DFT results

SevenNet-0 (machine-learned potential) gives tetragonal intermetallic HfPd6Zn (P4/mmm, #123) (-0.75% isotropic strain within the (001) plane) (remark: without LO-TO splitting) a highest Γ-point phonon frequency of 172 cm⁻¹.

rVV10 gives rhombohedral titanium niobium sulfide (TiNb3S8) (R3m, #160) a K0 of 49 GPa.

DFT-PBEsol predicts that Li2Pd3Zn (P4/mmm) (remark: without LO-TO splitting) has a highest Γ-point phonon frequency of 450 cm⁻¹.

rVV10 gives monoclinic magnesium vanadium iodide (MgV2I6) (C2/m, #12) an atomic volume of 33.1 Å³ per atom.

DFT-PBEsol predicts that rhombohedral lanthanum cobalt hydride (LaCoH6) (R-3m, #166) (-1.5% isotropic strain within the (0001) plane) has a strain energy of 2.231 meV atom⁻¹ and a mean in-plane stress (negative in compression) of -2.782 GPa.

DFT-HSE06 predicts that rhombohedral intermetallic Hf2Cu3Ga (R-3m, #166) (remark: doubtful: it includes the strain energy of another functional's geometry) has a heat of formation of -0.20 eV per atom.

Stillinger-Weber (force field) gives monoclinic ordered ZnSe0.75Te0.25 (Cm, #8) an arithmetic mean of the Voigt and Reuss shear moduli of 33.15 GPa, a VRH Young's modulus of 86.60 GPa, a Poisson's ratio (Voigt–Reuss–Hill average) of 0.306, a longitudinal wave speed cL in a polycrystal of 4.713 km/s, a polycrystalline transverse sound velocity of 2.491 km/s and a ΘD (elastic) of 286.1 K.

DFT-r2SCAN predicts that Y2In (P63/mmc) (-1.2% uniaxial strain along [1-100]) has an atomic volume of 28.3 Å³ per atom. As measured, unstrained Y2In (P63/mmc) has a volume of 28.26 Å³/atom (diffraction).

HISS+SOC gives tetragonal calcium strontium hafnium oxide (Ca2SrHf2O7) (I4/mmm, #139) a calculated band-gap energy of 5.97 eV.

r²SCAN+rVV10 gives tetragonal intermetallic TiTaMg2 (P4/mmm, #123) (cell parameters taken from TiTaIn2) a magnetic moment per atom of 0.30 μ_B/atom.

PET-MAD-S 1.6 (machine-learned potential) gives Hf2N2S (Immm) a heat of formation of -1.98 eV per atom.

DFT-PBEsol gives CaCu2SiS4 (I-42m) (+0.8% uniaxial strain along [100]) a static dielectric constant ε0 of 10.8.